First-principles data

| crystal | space group | case | functional | remark | calculated Eg^dir [eV] | expt. |
|---|---|---|---|---|---|---|
| CdI2-type MgI2 | P-3m1, no. 164 | ε_biax = +0.8% in the (0001) plane | GW (G0W0@PBE) | - | 5.310 | - |
| GaAs | R-3m | - | r²SCAN | - | 0.845 | GaAs (zincblende, F-43m): band gap 1.42 eV (300 K, spectroscopic ellipsometry) |
| CuGaSTe | I212121 | - | HSEsol | - | 1.095 | - |
| 8H-SiC | P6_3mc, no. 186 | -4.5% uniaxial deformation along [0001] | GGA-PBEsol | - | 2.698 | unstrained SiC (cubic, F-43m): smallest direct gap 6.0 eV (300 K) |
| Sn3GeSi2N8 | Pm, no. 6 | ε_biax = +1.6% in the (010) plane | PBE0@PBE | - | 2.861 | - |
| orthorhombic ZnGeN2 | Pna2_1, no. 33 | ε_biax = +4.5% in the (001) plane | PBE+D3+U | - | 1.675 | unstrained ZnGeN2 (Pna21): band gap 3.2 eV |
| cassiterite (SnO2) | - | -1.5% uniaxial deformation along [001] | HSE06@PBE | - | 2.456 | unstrained SnO2 (P42/mnm): band gap 3.47 eV (298 K) |
| Te2P2O9 | Cc | +0.5% uniaxial strain along [100] | GGA-PBE | - | 3.650 | unstrained Te2P2O9 (Cc): band gap 4.3 eV |
| Cd2ZnCl6 | P-3m1, no. 164 | +3% uniaxial deformation along [11-20] | PBE0@PBE | - | 5.696 | - |
| brannerite-type ZnV2O6 | - | 2 GPa | HSE | - | 3.571 | ZnV2O6 (C2/m) at ambient pressure: smallest direct gap 2.6 eV (powder, diffuse reflectance) |
| Na2S3 | Cmc2_1, no. 36 | - | r²SCAN | - | 1.661 | - |
| ScInN2 | P4/mmm | +0.5% uniaxial strain along [110] | GW (G0W0@PBE) | - | 1.206 | - |
| w-AlN | - | under +1.2% shear between [0001] and [1-100] | GW (G0W0@LDA) | - | 5.686 | unstrained AlN (2H, P63mc): band gap 6.2 eV (300 K) |
| zinc-blende BN | - | -3% uniaxial deformation along [111] | PBE+D4 | - | 8.559 | BN (hexagonal (h-BN), P63/mmc): smallest direct gap 6.4 eV (film, 300 K, photocurrent spectroscopy) |
| InGaP2 | Cm | - | PBE0@PBE | - | 2.434 | Ga0.5In0.5P (alloy, F-43m): band gap 1.85 eV (direct) |
| Mg6ZnS7 | R-3m, no. 166 | ε_biax = -2.25% in the (0001) plane | GGA-PBE | - | 2.242 | - |
| GaAl2N3 | I-4m2, no. 119 | - | revPBE | - | 2.849 | GaAl2N3 (alloy, P63mc): band gap 4.87 eV (film, optical transmittance and reflectance) |
| Ga2AlP2As | P3m1, no. 156 | - | GGA-PBEsol | - | 1.072 | - |
| InGaAl2Sb4 | Cm, no. 8 | - | HSE06@PBE | - | 0.924 | - |
| GeSiO2S2 | C2 | +0.75% shear strain between [010] and [100] | GGA-PBEsol | - | 2.392 | - |
| Pt4S5Te2Se | - | nanosheet | r²SCAN | - | 1.171 | - |
| La4N3F3 | P2/m, no. 10 | -4.5% (001) biaxial strain, out-of-plane dimension fixed | r²SCAN | - | 1.482 | - |
| LiLu4AlSe8 | F-43m | - | HSE06@PBE | - | 1.468 | - |
| HfSiC2 | R3m, no. 160 | - | GW (G0W0@PBE) | - | 1.685 | - |
| c-BAs | - | - | GW (G0W0@PBE) | - | 4.115 | smallest direct gap 4.12 eV (zinc blende, 300 K, spectroscopic ellipsometry) |
| Sb2SeTe2 | - | nanosheet | r²SCAN | - | 0.954 | - |
| In6Ga2Te3Se5 | Pm, no. 6 | - | LDA | doubtful: the gap is so narrow that the bands may be crossed or inverted | 0.099 | - |
| layered hexagonal ScN | - | - | HSEsol | - | 2.193 | ScN (rock-salt, Fm-3m): smallest direct gap 2.1 eV |
| GeCSe4 | Cc, no. 9 | under +3.38% shear between [100] and [010] | PW91 | - | 1.177 | - |
| Ba2ZrTiO6 | P4mm, no. 99 | +3% (001) biaxial strain, out-of-plane dimension fixed | B3LYP | - | 4.187 | - |
| Ga3AlAs4 | Pm | - | HSE06@PBE | - | 1.438 | Ga0.75Al0.25As (alloy, F-43m): band gap 1.81 eV (film, 300 K, direct, reflectivity) |
| ZrPdSn | F-43m | +1.5% biaxial strain in the (111) plane | HSE | - | 1.320 | - |